DFT results

GGA-PBE predicts that SrNaIn2 in Fm-3m (-2.4% uniaxial strain along [110], other dimensions held) (remark: without LO-TO splitting) has an ω_max(Γ) of 156 cm⁻¹.
LDA gives tetragonal Ge1 S2 Sn1 in P4/mmm (remark: without LO-TO splitting) an ω_max(Γ) of 177 cm⁻¹.
GGA-PBEsol gives hexagonal As1 Cs2 Se1 Y1 in P-6m2 ([11-20] axis strained uniaxially by +1.6%) (remark: without LO-TO splitting) an ω_max(Γ) of 226 cm⁻¹.
Measurements on unstrained TlI (CsCl type, Pm-3m) find a zone-centre TO phonon of 52 cm⁻¹. GGA-PBE gives TlI in Fm-3m (+0.5% biaxial strain in the (001) plane) (remark: without LO-TO splitting) an ω_max(Γ) of 42 cm⁻¹.
Experimentally, unstrained Mg2SiO4 (spinel, Fd-3m) has a highest zone-centre phonon of 837 cm⁻¹ (powder, micro-Raman). rigid-ion Morse (force field) predicts that ringwoodite (Mg2SiO4) (+5.4% [001]/[110] shear strain) (remark: without LO-TO splitting) has an ω_max(Γ) of 885 cm⁻¹.
PET-OMat-S (machine-learned potential) predicts that TaNbRu2 in P4/mmm (-3.6% biaxial strain in the (001) plane, other dimensions held) (remark: without LO-TO splitting) has an ω_max(Γ) of 215 cm⁻¹.
PET-OMat-S (machine-learned potential) predicts that tetragonal Fe3Co2Pd intermetallic in P4/mmm (remark: without LO-TO splitting) has an ω_max(Γ) of 260 cm⁻¹.
GGA-PBE predicts that orthorhombic magnesium cadmium zinc oxide MgCdZnO3 in Imm2 ([100] axis strained uniaxially by -1.5%) (remark: without LO-TO splitting) has an ω_max(Γ) of 539 cm⁻¹.